r²SCAN gives BaSrMo2O8 (Pm) (-1.6% biaxial strain in the (100) plane) (remark: without LO-TO splitting) a highest optical phonon frequency at Γ of 926 1/cm. When unstrained BaSrMo2O8 (alloy, I41/a) is measured, the highest zone-centre phonon is 892 cm⁻¹ (FT-Raman).
GGA-PBEsol gives Si₂CGe (Fmm2) (uniaxial [001] strain of -1.6%) (remark: without LO-TO splitting) a highest optical phonon frequency at Γ of 689 1/cm.
GGA-PBEsol gives Ta2V2CN3 (Pm) (remark: without LO-TO splitting) a highest optical phonon frequency at Γ of 713 1/cm.
PET-OMAD-S+D3(BJ) (machine-learned potential) predicts that Cs₂SrF₄ (I4/mmm) (remark: without LO-TO splitting) has a highest optical phonon frequency at Γ of 388 1/cm.
PET-OMat-S (machine-learned potential) predicts that CuSbS (Pmn21) (remark: without LO-TO splitting) has a highest optical phonon frequency at Γ of 289 1/cm.
SOGGA predicts that CoIn4 (Pm-3m) (remark: without LO-TO splitting) has a highest optical phonon frequency at Γ of 297 1/cm.
HSE gives FrOsF₆ (R3̄m) (remark: doubtful: the cell may not be fully relaxed; without LO-TO splitting) a highest optical phonon frequency at Γ of 693 1/cm.
GGA-PBEsol predicts that Ti4Al3 (P6/mmm) (remark: without LO-TO splitting) has a highest optical phonon frequency at Γ of 500 1/cm.
GGA-PBEsol gives AuIn₃P₂Se₂ (P4̄m2) (remark: without LO-TO splitting) a highest optical phonon frequency at Γ of 313 1/cm.
GGA-PBEsol gives ZnO (P42/mnm) (remark: without LO-TO splitting) a highest optical phonon frequency at Γ of 572 1/cm. In the lab, ZnO (P63mc) shows a highest zone-centre phonon of 552 cm⁻¹ (the silent B1 mode, at 10 K, by inelastic neutron scattering, on a single crystal).
SOGGA11 predicts that SrBeSbH (P3m1) (remark: without LO-TO splitting) has a highest optical phonon frequency at Γ of 1436 1/cm.
GGA-PBEsol predicts that ordered Sn₀.₂₅Ge₀.₇₅O₂ (C2/m) (remark: without LO-TO splitting) has a highest optical phonon frequency at Γ of 792 1/cm.
SG4 predicts that ordered Cs₀.₅Rb₀.₅Br (R3̄m) (3 GPa) (remark: without LO-TO splitting) has a highest optical phonon frequency at Γ of 110 1/cm.
HSE12s gives MoGeO2 (R-3m) (-1% uniaxial strain along [11-20]) (remark: without LO-TO splitting) a highest optical phonon frequency at Γ of 607 1/cm.
r²SCAN predicts that GeSiC (Cm) (remark: without LO-TO splitting) has a highest optical phonon frequency at Γ of 928 1/cm.
PET-OMat-S (machine-learned potential) predicts that PbIn₄P₄Se (R3m) (using the CdIn₄P₄Se cell parameters) (remark: without LO-TO splitting) has a highest optical phonon frequency at Γ of 319 1/cm.
r²SCAN gives TaRhNiAu (I-4m2) (remark: without LO-TO splitting) a highest optical phonon frequency at Γ of 200 1/cm.
MACE-MPA-0 (machine-learned potential) predicts that Ag₄O₃ (I4₁/amd) (using the Cu₄O₃ cell parameters) (remark: without LO-TO splitting) has a highest optical phonon frequency at Γ of 842 1/cm.
HSE gives TaNi₂Cu (I4/mmm) (remark: without LO-TO splitting) a highest optical phonon frequency at Γ of 234 1/cm.
GGA-PBEsol gives TiGeO₄ (Cmmm) (remark: without LO-TO splitting) a highest optical phonon frequency at Γ of 799 1/cm.
PET-OMAD-S (machine-learned potential) gives ordered PbS₀.₂₅Se₀.₅Te₀.₂₅ (R3m) (1.5 GPa) (remark: without LO-TO splitting) a highest optical phonon frequency at Γ of 192 1/cm.
GFN1-xTB (tight binding) predicts that VIr₇ (Fm3̄m) (remark: without LO-TO splitting) has a highest optical phonon frequency at Γ of 156 1/cm.
GGA-PBEsol gives Mg₆SO₃Se₂ (P1) (remark: without LO-TO splitting) a highest optical phonon frequency at Γ of 546 1/cm.
rVV10 gives ordered Hf₀.₅Ti₀.₅Te₂ (P2/m) (3 GPa) (remark: without LO-TO splitting) a highest optical phonon frequency at Γ of 244 1/cm.
HSE predicts that CdSnGeO₄ (Pmc2₁) (remark: without LO-TO splitting) has a highest optical phonon frequency at Γ of 675 1/cm.
r²SCAN gives famatinite-type In₀.₇₅Ga₀.₂₅As (remark: without LO-TO splitting) a highest optical phonon frequency at Γ of 243 1/cm.
r2SCAN+D3(BJ) gives Se4O9 (R-3) (-3% biaxial strain in the (0001) plane, other dimensions held) (remark: without LO-TO splitting) a highest optical phonon frequency at Γ of 802 1/cm.
PET-OMat-S (machine-learned potential) gives Rh2PdZn3 (P4/mmm) (+1% biaxial strain in the (100) plane, other dimensions held) (remark: without LO-TO splitting) a highest optical phonon frequency at Γ of 206 1/cm.
GGA-PBEsol gives Al₆P₅As (C222) (3 GPa) (remark: without LO-TO splitting) a highest optical phonon frequency at Γ of 457 1/cm.
r²SCAN gives GaAl₂PAs₂ (I4̄m2) (remark: without LO-TO splitting) a highest optical phonon frequency at Γ of 423 1/cm.
PET-MAD-S 1.6 (machine-learned potential) gives chalcopyrite CuInS₂ ((001)-plane biaxial strain: +3%) (remark: without LO-TO splitting) a highest optical phonon frequency at Γ of 304 1/cm. Measurements on unstrained CuInS2 (I-42d) find a highest zone-centre phonon of 328 cm⁻¹ (infrared spectroscopy).
r²SCAN gives Cs2NaInH6 (Fm-3m) (at 3 GPa) (remark: without LO-TO splitting) a highest optical phonon frequency at Γ of 1431 1/cm.